Simulation summary

Calculations on ErAgW2O8 in C2/m with r²SCAN+SOC yield a largest spin moment on one atom of 2.865 μB and a largest orbital moment on one atom, in size of 0.954 μB.
Calculations on the (110) face of NiTeO4 in Imma (8.5 Å thick layer) with DFT-PBEsol (remark: not the ground state; doubtful: the cell isn't fully relaxed) yield a largest spin moment on one atom of 0.716 μB.
Calculations on P substituting for O (site 1 of 4) in PbB4O7 in Pmn21 (1 in 28) with DFT (LDA) (remark: doubtful: differences from other cells or methods may come from unequal k-meshes, smearings or other settings) yield a largest spin moment on one atom of 0.794 μB.
With DFT-r2SCAN, we obtain for In6TiGa11Sb18 in P1 a largest spin moment on one atom of 0.942 μB.
Calculations on the (100) face of CsCaMnCl6 in C2 (6.9 Å thick layer) with DFT-HSE06 yield a largest spin moment on one atom of 3.775 μB.
Calculations on an ultrathin sheet of MoTlOCl4 in C2 (1 layer thick) with r²SCAN+rVV10 yield a largest spin moment on one atom of 0.471 μB.
Calculations on a Zn atom occupying a Cu lattice site (Zn_{Cu}) in AgCuF6 in R-3 (site fraction 1/4) with DFT-PBEsol yield a largest spin moment on one atom of 0.441 μB.
Calculations on P substituting for O (site 4 of 6) in AlNbO4 in P2 (1 in 24) with SCAN+rVV10 (remark: doubtful: differences from other cells or methods may come from unequal k-meshes, smearings or other settings) yield a largest spin moment on one atom of 0.348 μB.
With r²SCAN+rVV10, we obtain for IrIn2BiO8 in Cmmm (remark: not the ground state) a largest spin moment on one atom of 0.934 μB.
With AM05, we obtain for Ba3NiO4 in R-3c a largest spin moment on one atom of 1.247 μB.
Calculations on LiMnPO4 in Cmcm with AM05+U (remark: not the ground state) yield a largest spin moment on one atom of 4.648 μB. In experiments on LiMnPO4 (Pnma), the ordered moment is 4.29 μB (for Mn).
With r²SCAN+rVV10, we obtain for Cs2LiCrI6 in P-3m1 a largest spin moment on one atom of 3.195 μB.
With DFT-HSE06, we obtain for a Ru atom occupying a Hf lattice site (Ru_{Hf}) in hafnium germanate in I41/a (dopant: Ru, 25%) (remark: doubtful: differences from other cells or methods may come from unequal k-meshes, smearings or other settings) a largest spin moment on one atom of 1.393 μB.
Calculations on CsRb3RhO4 in Cm with DFT-HSE06 yield a largest spin moment on one atom of 1.714 μB, a median energy of the optical transitions of 7.745 eV and an energy of mixing from Cs4RhO4 and Rb4RhO4 in the C2/m structure of 4.786 meV/atom.
With DFT-r2SCAN, we obtain for SrCaCu2F8 in I-4 a largest spin moment on one atom of 0.783 μB.
Calculations on HfCrRuAl in F-43m with TM yield a largest spin moment on one atom of 2.879 μB.
Calculations on a neutral Si interstitial in SnSi9 in I-4 (30-atom cell) with TPSS yield a largest spin moment on one atom of 0.000 μB.
With DFT-r2SCAN, we obtain for the (001) face of Mg4VO5 in I4/m (8.5 Å thick layer) (remark: not the ground state) a largest spin moment on one atom of 2.379 μB.
Calculations on iron(III) vanadate in I-4m2 with DFT-PBEsol yield a largest spin moment on one atom of 3.512 μB. In experiments on FeVO4 (P-1), the ordered moment is 4.51 μB (for Fe, the largest of three sites, along the ellipse's major axis, at 2 K, by neutron diffraction).
With r²SCAN+D4, we obtain for BaCu3O4 in Cmmm a largest spin moment on one atom of 0.567 μB.
With HSE12, we obtain for the (110) surface of Mn2As2O7 in C2/m (5.2 Å film) (remark: not the ground state) a largest spin moment on one atom of 4.612 μB.
With DFT-PBEsol, we obtain for a neutral vacancy on the In sublattice (V_{In}) in a sheet of InNbO3 (simulation box of 30 atoms) (remark: doubtful: differences from other cells or methods may come from unequal k-meshes, smearings or other settings) a largest spin moment on one atom of 0.158 μB.
Calculations on the (010) face of BiMnSe3 in P21/m (5.5 Å thick layer) with HISS yield a largest spin moment on one atom of 3.998 μB.
With DFT-HSE06, we obtain for AgMnBr3 in C2/m a largest spin moment on one atom of 4.675 μB.